Compound & Space group & Case & Method & Remark & Result & experiment \\
\hline
marcasite-type RuSb2 & Pnnm & - & HSEsol & - & formation energy -0.45 eV/atom & formation enthalpy -50.39 kJ/mol (powder, high-temperature direct synthesis calorimetry) \\
thenardite (sodium sulphate) & - & - & RPBE & of the electrons alone, at long wavelengths & real part of the refractive index 1.47; birefringence δ 0.0142 & refractive index 1.484 (orthorhombic), size of the birefringence 0.013 (thenardite) \\
rock-salt ytterbium monotelluride & - & - & vdW-DF-cx & - & calculated band-gap energy 0.00 eV & band gap 1.8 eV (rock salt) \\
NaCl-type cesium fluoride & - & - & revPBE & - & ion-clamped dielectric constant 2.17 & electronic permittivity 2.16 (293 K) \\
SnNb2O6 & C2/c & - & r²SCAN, corrected for spin-orbit coupling & - & formation energy -2.58 eV/atom & - \\
tungsten tetraboride & P6₃/mmc, no. 194 & - & LDA & - & compression modulus 320 GPa & WB4 (hexagonal hP10, P63/mmc): bulk modulus 262.5 GPa (single crystal, 295 K, single-crystal X-ray diffraction under pressure to 54 GPa) \\
LuNi2B2C & I4/mmm & - & BEEF-vdW & - & V/N 10.7 Å^3/atom & - \\
rock-salt lead(II) sulfide & - & - & optB88-vdW & without LO-TO splitting & highest Γ-point phonon frequency 61 cm^-1 & highest zone-centre phonon 65 cm⁻¹ (at 300 K) \\
La3 Te4 & I4̄3d, no. 220 & - & r²SCAN0 & - & cell parameter a 9.686 Å & a = 9.628 Å (diffraction) \\
C15 LuRh2 & Fd-3m & - & PET-OMATPES (a learned potential that was trained on r²SCAN), at its own relaxed structure and not DFT's & - & V/N 17.0 Å^3/atom & volume 16.99 Å³/atom (diffraction) \\
NaCeP2Se6 & P21/c & - & PBE0 & - & net magnetic moment μ 0.10 μB/atom & - \\
Cs2PdSe8 & I41/acd & on the r2SCAN+rVV10 structure & G0W0 and the Bethe-Salpeter equation, for the lowest exciton, which may be dark or indirect & - & calculated optical bandgap 1.93 eV & - \\